crystal	space group	functional	remark	result	measured
LiNiF4	C2/m	DFT-r2SCAN	-	largest atom-resolved magnetic moment 0.87 μB; magnetization 0.00 T; energy change from FM to the most stable non-FM ordering -6 meV per magnetic atom	-
Na2MnTeO6	R3	r2SCAN+U	the magnetic order is undecided	largest atom-resolved magnetic moment 2.64 μB; magnetization 0.29 T; energy change from FM to the most stable non-FM ordering 0.0 meV per magnetic atom	-
Heusler Co2FeGe	-	DFT-r2SCAN	-	largest atom-resolved magnetic moment 3.12 μB; magnetization 1.51 T; magnitude of the spin polarization at the Fermi level 100 %	saturation moment per atom 1.427 μB (polycrystal, 1.8 K, VSM)
ThUAl6	Fm-3m	DFT-PBE	-	largest atom-resolved magnetic moment 2.14 μB; magnetization 0.19 T; magnitude of the spin polarization at the Fermi level 42 %; energy change from FM to the most stable non-FM ordering 14 meV per magnetic atom	-
cubic Nb3Sn	-	DFT-r2SCAN	the magnetic order is undecided	largest atom-resolved magnetic moment 0.10 μB; magnetization 0.08 T; magnitude of the spin polarization at the Fermi level 19 %; energy change from FM to the most stable non-FM ordering 2 meV per magnetic atom	-
Ba16Mn16O41	C2/m	r2SCAN+U	the magnetic order is undecided	largest atom-resolved magnetic moment 3.34 μB; magnetization 0.71 T; magnitude of the spin polarization at the Fermi level 100 %	-
ScVGe	I4/mmm	DFT-r2SCAN	-	largest atom-resolved magnetic moment 0.19 μB; magnetization 0.00 T; magnitude of the spin polarization at the Fermi level 0.0 %; energy change from FM to the most stable non-FM ordering -6.7 meV per magnetic atom	-
LiLaP	P63/mmc	BEEF-vdW	-	largest atom-resolved magnetic moment 0.20 μB; magnetization 0.11 T; magnitude of the spin polarization at the Fermi level 7 %; energy change from FM to the most stable non-FM ordering 9 meV per magnetic atom	-
ZrNbCo2As2	P21/m	DFT-r2SCAN	-	largest atom-resolved magnetic moment 0.81 μB; magnetization 0.14 T; magnitude of the spin polarization at the Fermi level 15 %; energy change from FM to the most stable non-FM ordering 8 meV per magnetic atom	-
V3ReRu4Ge2	R-3m	DFT-r2SCAN	-	largest atom-resolved magnetic moment 1.00 μB; magnetization 0.00 T; magnitude of the spin polarization at the Fermi level 0.0 %; energy change from FM to the most stable non-FM ordering -12 meV per magnetic atom	-
La2GdAcO6	P21	DFT-r2SCAN	the magnetic order is undecided	largest atom-resolved magnetic moment 6.84 μB; magnetization 0.48 T; energy change from FM to the most stable non-FM ordering 0.0 meV per magnetic atom	-
CeOs4P3	P4/mmm	DFT-r2SCAN	the magnetic order is undecided	largest atom-resolved magnetic moment 0.33 μB; magnetization 0.00 T; magnitude of the spin polarization at the Fermi level 0.0 %; energy change from FM to the most stable non-FM ordering -1 meV per magnetic atom	-
LaNi4Zn	F-43m	DFT-r2SCAN	-	largest atom-resolved magnetic moment 0.26 μB; magnetization 0.10 T; magnitude of the spin polarization at the Fermi level 48 %; energy change from FM to the most stable non-FM ordering 4 meV per magnetic atom	-
TiNiBi	F-43m	r2SCAN+rVV10	-	largest atom-resolved magnetic moment 0.65 μB; magnetization 0.00 T; magnitude of the spin polarization at the Fermi level 0.0 %; energy change from FM to the most stable non-FM ordering -23 meV per magnetic atom	-
Cu3Se2	P-421m	DFT-r2SCAN	the magnetic order is undecided	largest atom-resolved magnetic moment 0.12 μB; magnetization 0.07 T; magnitude of the spin polarization at the Fermi level 25 %; energy change from FM to the most stable non-FM ordering 2 meV per magnetic atom	-
PaAuHg2	Fm-3m	DFT-r2SCAN	-	largest atom-resolved magnetic moment 1.04 μB; magnetization 0.00 T; magnitude of the spin polarization at the Fermi level 0.0 %; energy change from FM to the most stable non-FM ordering -22 meV per magnetic atom	-
UAl3Si	P2/m	DFT-r2SCAN	-	largest atom-resolved magnetic moment 2.12 μB; magnetization 0.00 T; magnitude of the spin polarization at the Fermi level 0.0 %; energy change from FM to the most stable non-FM ordering -96 meV per magnetic atom	-
TaSeS	R3m	r2SCAN+rVV10	the magnetic order is undecided	largest atom-resolved magnetic moment 0.32 μB; magnetization 0.13 T; magnitude of the spin polarization at the Fermi level 48 %; energy change from FM to the most stable non-FM ordering 0.6 meV per magnetic atom	-
MoMnP	Pnma	DFT-r2SCAN	-	largest atom-resolved magnetic moment 2.31 μB; magnetization 0.00 T; magnitude of the spin polarization at the Fermi level 0.0 %; energy change from FM to the most stable non-FM ordering -78.1 meV per magnetic atom	-
PdHf2Te2	I4/mmm	DFT-r2SCAN	-	largest atom-resolved magnetic moment 0.25 μB; magnetization 0.00 T; magnitude of the spin polarization at the Fermi level 0.0 %; energy change from FM to the most stable non-FM ordering -4 meV per magnetic atom	-
Mn3InC	Pm-3m	DFT-r2SCAN	the magnetic order is undecided	largest atom-resolved magnetic moment 3.19 μB; magnetization 0.00 T; magnitude of the spin polarization at the Fermi level 0.0 %; energy change from FM to the most stable non-FM ordering -1 meV per magnetic atom	-
AuThTe	P4/nmm	r2SCAN+rVV10	-	largest atom-resolved magnetic moment 0.05 μB; magnetization 0.02 T; magnitude of the spin polarization at the Fermi level 12 %; energy change from FM to the most stable non-FM ordering 0.0 meV per magnetic atom	-
EuSiF6	R-3m	DFT-r2SCAN	the magnetic order is undecided	largest atom-resolved magnetic moment 6.87 μB; magnetization 0.87 T; energy change from FM to the most stable non-FM ordering 0.0 meV per magnetic atom	-
LaGdAc2O6	C2/m	DFT-r2SCAN	the magnetic order is undecided	largest atom-resolved magnetic moment 6.84 μB; magnetization 0.00 T; energy change from FM to the most stable non-FM ordering 0.0 meV per magnetic atom	-